Task: estimate the HSE12s result for Pb5GeSe6 (space group P-62m).
Answer: atomic volume 28.2 Å^3/atom

Q: What does r2SCAN+rVV10 give for vacancy-ordered double perovskite HfRb2Cl6 (space group Fm-3m)?
A: The atomic volume is 28.0 Å^3/atom.

Task: estimate the PET-OMat-S (machine-learned potential) result for MgMnIn4Se8 (space group R3m).
Answer: atomic volume 26.6 Å^3/atom

Q: What does DFT-LDA give for Y3NpH8 (space group Pm-3m) (remark: not the ground state)?
A: The atomic volume is 11.2 Å^3/atom.

Q: What does DFT (PBEsol) give for BiCdRbBr5Cl (space group P1)?
A: The atomic volume is 36.8 Å^3/atom.

Task: estimate the HSE06 hybrid DFT result for PbSn3Ni8Yb4 (space group P4/mmm).
Answer: atomic volume 17.8 Å^3/atom

Q: What does HSE06 hybrid DFT give for Zn3Cu2Au4 (space group C2/m)?
A: The atomic volume is 15.3 Å^3/atom.

When Cu4Pd (P42/m) is measured, the volume is 12.44 Å³/atom (diffraction).
Q: What does MEAM (force field) give for Cu4Pd (space group C2/m)?
A: The atomic volume is 12.0 Å^3/atom.

Q: What does HSE06 hybrid DFT give for KRbSn2S3 (space group R-3m)?
A: The atomic volume is 35.7 Å^3/atom.

Q: What does r2SCAN meta-GGA give for Au2Sr3Ba2O8 (space group Fmm2)?
A: The atomic volume is 16.1 Å^3/atom.

Task: estimate the BEEF-vdW result for Ga2TiHf3Si4 (space group Cm).
Answer: atomic volume 16.6 Å^3/atom

Q: What does MACE-MPA-0 (machine-learned potential) give for Cu2Ni12PtAl (space group I4/mmm)?
A: The atomic volume is 11.5 Å^3/atom.

Q: What does DFT (PBEsol) give for Na3AsS4 (space group Pmn21)?
A: The atomic volume is 26.9 Å^3/atom.

Task: estimate the DFT (PBEsol) result for Al3Ni2IrY3 (space group P-62m).
Answer: atomic volume 18.2 Å^3/atom

Task: estimate the PET-OMat-S (machine-learned potential) result for ZnAg4Ca5 (space group P4/mmm).
Answer: atomic volume 25.7 Å^3/atom

When Bi3O4Cl (C2/c) is measured, the volume is 18.66 Å³/atom (293 K, diffraction).
Q: What does r2SCAN meta-GGA give for Bi3O4Cl (space group P4/mmm)?
A: The atomic volume is 17.5 Å^3/atom.